Simulation summary

At the PET-OMAD-S (machine-learned potential) level, Sr2NbTiO6 (P4/mmm) (+3% biaxial strain in the (001) plane) shows a volume of 13.0 A^3/atom.
At the DFT-PBEsol level, La3GeN3O2 (#42) shows a ΔE_f of -1.93 eV per atom.
According to MACE-MPA-0 (machine-learned potential), HfTi3Si8 (#44) (remark: without LO-TO splitting) has a top zone-centre optical mode of 413 cm^-1.
At the DFT-PBEsol level, Ta2Nb2As4SbP3 (#8) (-1.5% (010) biaxial strain, out-of-plane dimension fixed) shows a calculated band-gap energy of 0.00 eV.
According to PET-OMat-S (machine-learned potential), GeSiS4 (#82) (+3% strain along [001], no Poisson relaxation) (remark: without LO-TO splitting) has a top zone-centre optical mode of 498 cm^-1.
According to optB88-vdW, CoNiF4 (#65) (under +1.2% shear between [001] and [010]) has a net spin moment of 0.17 μB/atom.
At the DFT-r2SCAN level, CdZn3Se2Te2 (Pm) (at 0.5 GPa) (remark: doubtful) shows a harmonic mean of the directional hole effective masses of 0.484 mₑ.
In the lab, Cs2HgF4 (I4/mmm) shows a = 4.625 Å (single crystal, single-crystal diffraction). At the DFT-PBEsol level, Cs2HgF4 (I4/mmm) shows a length of lattice vector a of 4.650 Å, a c-axis lattice parameter of 14.30 Å, a volumetric mass density of 5.825 g cm⁻³ and a nearest-neighbor distance averaged over all atoms of 2.447 Å.
At the DFT (LDA) level, CrVO3 (R3c) (+1.5% shear strain between [1-100] and [11-20]) shows a density of states N(E) averaged over approximately E_F ± 0.2 eV of 0.507 states/eV per atom, a spin polarization near the Fermi level of -99.99 % and a largest local magnetic moment (spin contribution) of 2.250 μ_B.
According to PET-OMat-S (machine-learned potential), VMoN2 (P-3m1) has a volume of 9.4 A^3/atom.
According to SevenNet-0 (machine-learned potential), ZrTa2C3 (P21/m) (+0.5% uniaxial strain along [001]) has a strain energy E_s of 0.235 meV atom⁻¹ and a uniaxial stress σ (positive in tension) of 1.276 GPa.
At the rVV10 level, WMo3O12 (#6) shows a harmonic mean of the directional hole effective masses of 1.795 mₑ.
At the DFT-PBEsol level, Ba2AlNbO6 (P4/mmm) (on the lattice of Ba2FeNbO6) shows a nearest-neighbor distance averaged over all atoms of 2.137 Å and an average distance from the Al site to its 6 nearest neighbors of 2.032 Å.
At the DFT (LDA) level, TaTi2Al6 (#21) (at 20 GPa) shows a calculated band-gap energy of 0.00 eV.
At the optB88-vdW level, a two-dimensional crystal of WTiSe4 (remark: without LO-TO splitting) shows a top zone-centre optical mode of 302 cm^-1.
According to revPBE+SOC, Ge2SbAsTe5 (#156) (remark: doubtful: the gap is so narrow that the bands may be crossed or inverted) has a calculated smallest valence-to-conduction band gap at the same k-point of 0.049 eV.
According to PBE0@PBE, GeSi2N4 (#6) (ε_biax = +1.6% in the (001) plane) has a calculated smallest valence-to-conduction band gap at the same k-point of 5.745 eV.
According to DFT-PBEsol, Ta2WMo2C5 (#156) (ε_biax = +1% in the (0001) plane) has a density of states N(E) averaged over approximately E_F ± 0.2 eV of 0.414 states/eV per atom, a strain energy E_s of 4.338 meV atom⁻¹ and an avg. in-plane stress (+ = tension) of 7.252 GPa.
According to DFT-PBE, HfTi2MoN4 (#156) (at 6 GPa) has a (V − V_0)/V_0 of -2.039 %.
According to DFT-PBE, Pb2P2S7 (C2) (+0.5% uniaxial strain along [001]) (remark: doubtful: it relaxed to a cell whose proportions differ from the given one's by over 8%) has a harmonic mean of the directional hole effective masses of 0.994 mₑ, a strain energy E_s of 0.073 meV atom⁻¹ and a uniaxial stress σ (positive in tension) of 0.143 GPa.
According to PET-OMat-S (machine-learned potential), SrCoPO2 (#123) has a lowest zone-center optical phonon frequency (negative if imaginary) of -123.3 cm^-1.
At the DFT-PBEsol level, CaBe2Ge2-type SrPt2As2 (-2.4% (100) biaxial strain, out-of-plane dimension fixed) shows a nearest-neighbor distance averaged over all atoms of 2.608 Å, a distance from arsenic to the closest atom in its first coordination shell of 2.414 Å and a longest As–X distance (X = first-shell neighbor) of 2.549 Å.
According to DFT (LDA), In4AsN3 (#215) has a lowest zone-center optical phonon frequency (negative if imaginary) of 83.47 cm^-1.
At the DFT (LDA) level, Mo3WSe8 (Pmm2) shows a calculated smallest valence-to-conduction band gap at the same k-point of 1.008 eV.